According to WC, Ge1 Hg1 O3 [R32] (-1% biaxial strain parallel to (0001)) (remark: doubtful) has a density of states within about 0.2 eV of the Fermi level of 0.042 states/eV per atom.
At the DFT-PBEsol level, Br6 Cd1 Pb1 Sn1 [P312] (external pressure of 8 GPa) shows a volume of 27.2 Å³/atom.
According to PBEsol0, Hg2SSe [P3m1] (remark: doubtful: the run may have ended in a false, metastable or unconverged electronic or spin state) has a computed band gap of 0.00 eV.
According to DFT (r2SCAN), CsCl-type rhodium aluminide has a formation energy of -1.17 eV/atom. As measured, it has a formation enthalpy of -212.7 kJ/mol (powder, direct synthesis calorimetry).
At the DFT-PBEsol level, a sheet of SnSeTe shows a density of states within about 0.2 eV of the Fermi level of 0.686 states/eV per atom.
At the DFT-PBEsol level, As1 Cl3 Sr3 [Pm-3m] shows a static dielectric constant of 10.4.
According to PW91, Ba2 O6 Ta1 Ti1 [P4/mmm] (under +3.38% shear between [100] and [001]) has a density of states within about 0.2 eV of the Fermi level of 0.230 states/eV per atom, an energy relative to the unstrained cell of 4.900 meV/atom and a shear stress of 3.432 GPa.
At the PET-OMat-S (machine-learned potential) level, Cd2 Mg1 S1 Te2 [Imm2] shows a lowest optical phonon at the zone centre (negative if imaginary) of 34.52 cm⁻¹.
At the SevenNet-l3i5 (machine-learned potential) level, O7 Te1 Zn4 [F-43m] shows a volume of 13.8 Å³/atom.
According to DFT-PBE, B4 zinc(II) oxide (remark: without LO-TO splitting) has a highest zone-center phonon frequency of 511 cm-1. As measured, ZnO (P63mc) has a highest zone-centre phonon of 551.7 cm⁻¹ (single crystal, 10 K, inelastic neutron scattering).
At the PET-MAD-S 1.6 (machine-learned potential) level, Br1 Cl2 Cs1 Sr1 [P4/mmm] shows a shear modulus (Hill average) of 10.60 GPa, a Young's modulus (Hill average) of 27.15 GPa, an elastic constant C11 of 50.35 GPa, an elastic constant C12 of 9.33 GPa, an elastic constant C13 of 5.07 GPa and an elastic constant C33 of 46.88 GPa.
At the vdW-DF-cx level, Ge2 Sc2 Te5 [P-3m1] (remark: doubtful: it includes the strain energy of another functional's geometry) shows a formation energy of -0.73 eV/atom.
According to PBE+U, K2Mn3O4 [C2/c] has a lattice constant a of 15.31 Å, a lattice constant b of 6.674 Å, a lattice constant c of 5.949 Å and a β of the conventional cell of 103.9 °.
At the EAM (force field) level, Mo1 Ta3 [P4/mmm] (-2.25% biaxial strain parallel to (001)) shows a lowest optical phonon at the zone centre (negative if imaginary) of 83.50 cm⁻¹.
According to PBE+U, C1 Eu1 Na2 P2 [P21/c] has a formation energy of -0.20 eV/atom.
At the PBE+U level, Hf1 O8 Ti1 Zr2 [Pm] (+1.2% [100] uniaxial strain) shows a mean electron effective mass of 1.13 m_e.
At the DFT (r2SCAN) level, O6 Pb1 Sr1 Ti2 [P4/mmm] (-2% biaxial strain parallel to (001)) shows a hole mass (harmonic mean over directions) of 0.771 m_e, an energy relative to the unstrained cell of 11.87 meV/atom and a mean in-plane stress, positive in tension of -8.211 GPa.
According to revTPSS, O2 W1 Zr1 [P-6] (external pressure of 8 GPa) has a density of states within about 0.4 eV of the Fermi level of 0.540 states/eV per atom.
According to PET-OMAD-S (machine-learned potential), C1 Ga1 Ge1 Nb1 [R3m] has a lowest optical phonon at the zone centre (negative if imaginary) of 45.26 cm⁻¹.
At the DFT (LDA) level, Bi1 Pd5 Sn1 [R3m] shows a density of states within about 0.2 eV of the Fermi level of 0.514 states/eV per atom.
At the DFT-PBE level, Nb1 Ni1 Si1 [P4/nmm] shows a volume of 15.5 Å³/atom.
According to DFT-PBE, Hf1 Si4 Ta1 V2 [Pmmm] (remark: doubtful: it includes the strain energy of another functional's geometry) has a formation energy of -0.27 eV/atom.
According to AM05, B1 N2 Na3 [P21/c] has a mean electron effective mass of 0.46 m_e.
According to r²SCAN+rVV10, Cd1 Mg1 S1 Se1 [Pmm2] has a shear modulus (Hill average) of 16.83 GPa, a Young's modulus (Hill average) of 45.98 GPa, a Poisson's ratio (Hill average) of 0.366, a longitudinal speed of sound in a polycrystal of 4.437 km/s and a transverse speed of sound in a polycrystal of 2.039 km/s.